Computed values

When KCdCl3 in Pm-3m, No. 221 is calculated with PET-OMAD-S (machine-learned potential), the volume is 27 Å³ per atom. When a sheet of GeSe (+3% biaxial strain in its plane) is calculated with RPBE (remark: doubtful: it relaxed to a cell whose proportions differ from the given one's by over 8%), the E(ε) − E(0) is 8.877 meV per atom and the average in-plane stress σ2D (+ tensile, − compressive) is 0.869 N/m. When ZrW4Ti3Si8 in Pm (+1.5% uniaxial strain along [100], other dimensions held) is calculated with DFT (PBE), the average DOS within approximately ±0.4 eV of the Fermi level is 0.642 states/eV per atom, the electron spin polarization in an energy window around EF is 0.12 %, the max. atomic spin moment ms is 0.123 μ_B, the E(ε) − E(0) is 2.652 meV per atom and the axial stress under uniaxial loading (tensile positive) is 3.658 GPa. We ran revPBE on Ti2CN in P4/mmm, No. 123 ([100] axis strained uniaxially by +1.6%) and found that its average DOS within approximately ±0.2 eV of the Fermi level is 0.331 states/eV per atom, its average band velocity magnitude at EF is 5.814 10⁵ m/s, its E(ε) − E(0) is 3.575 meV per atom and its axial stress under uniaxial loading (tensile positive) is 6.971 GPa. We ran DFT (PBEsol) on CuSbS2O8 in Pm, No. 6 and found that its volume is 13 Å³ per atom. We ran RPBE on Mn3TeO6 in R3, No. 146 and found that its magnetization M is 0.5 μB per atom. We ran DFT (PBEsol) on B6AsSb5 in Cm, No. 8 and found that its ⟨d⟩ from the B site to its 4 NNs is 2.236 angstrom. We ran DFT (PBEsol) on ordered InP0.6As0.4 in Cm, No. 8 (uniaxial strain ∥ [001]: -1.5%, transverse dimensions constant) (remark: doubtful: the gap is so narrow that the bands may be crossed or inverted) and found that its computed smallest direct gap is 0.125 eV. As measured, InP0.6As0.4 (alloy, F-43m) has a band gap of 0.93 eV (film, 4 K, photoluminescence).